- As4HgIn4S (R3m, No. 160): DFT-r2SCAN cell volume per atom 28.1 A^3/atom
- Au2SrYZn2 (P-3m1, No. 164): DFT (LDA) density of states within about 0.2 eV of the Fermi energy 0.639 states/eV per atom
- Mg5InAl (P4/mmm): DFT-PBEsol cell volume per atom 23.1 A^3/atom
- AgAl3As2Te2 (P-4m2, No. 115), (100)-plane biaxial strain: -1.6%: DFT-PBEsol (remark: doubtful) mean electronic dielectric constant ε_∞ 9.540, n_avg (long-wavelength limit, mean over directions) 3.089
- strontium aluminate (Pnma, No. 62): rigid-ion Morse (force field) cell volume per atom 10.3 A^3/atom; vs experiment: SrAl2O4 (P21): volume = 13.71 Å³/atom (diffraction)
- ordered Ge0.3Si0.7 (I-4m2, No. 119): DFT-r2SCAN formation enthalpy 0.01 eV/atom
- Ca2S4Th (Cmmm, No. 65), under uniaxial strain of -3% in the [001] direction: MS-PBEl E(ε) − E(0) 7.475 meV atom⁻¹, uniaxial stress (+ tensile, − compressive) -2.731 GPa
- RbK3Na4S4 (I4mm): SCAN0 calculated direct gap E_g,dir 4.495 eV